{"compound": "ordered Sn₀.₅Ge₀.₅Te", "space_group": "R3m", "method": "HSEsol", "formation energy [eV per atom]": -0.2}
{"compound": "CuIn3S4", "space_group": "R3m", "method": "r²SCAN", "formation energy [eV per atom]": -0.6}
{"compound": "Nb₂Ge", "space_group": "Fddd", "method": "r²SCAN", "formation energy [eV per atom]": -0.4}
{"compound": "rock-salt PbTe", "space_group": "Fm3̄m", "experiment": "formation enthalpy = -73.2 kJ/mol (B1, 298 K)", "method": "HSE", "formation energy [eV per atom]": -0.5}
{"compound": "MgHfSe2", "space_group": "P63/mmc", "method": "r²SCAN+rVV10", "formation energy [eV per atom]": -1.3}
{"compound": "Sr4CrV3O12", "space_group": "Cmmm", "method": "r²SCAN+U", "formation energy [eV per atom]": -2.9}
{"compound": "Mn₄FeAs₄", "space_group": "I4/m", "method": "r²SCAN", "formation energy [eV per atom]": -0.3}
{"compound": "CdAl3SiN5", "space_group": "P21", "method": "r²SCAN+rVV10", "formation energy [eV per atom]": -1.3}
{"compound": "In₃W₅O₁₅", "space_group": "P4/mbm", "method": "r²SCAN", "formation energy [eV per atom]": -2.0}
{"compound": "SmEr₉Bi₂Pt₂Sn₇Ge₂SiO₄₂", "space_group": "C2/m", "method": "r²SCAN", "formation energy [eV per atom]": -2.6}
{"compound": "GeTe", "space_group": "P2₁3", "experiment": "GeTe (R3m): formation enthalpy = -49.5 kJ/mol (powder, 298 K)", "method": "r²SCAN+rVV10", "formation energy [eV per atom]": 0.0}
{"compound": "Rb₁₂Ag₃O₅", "space_group": "P3̄m1", "method": "r²SCAN+rVV10", "formation energy [eV per atom]": -0.8}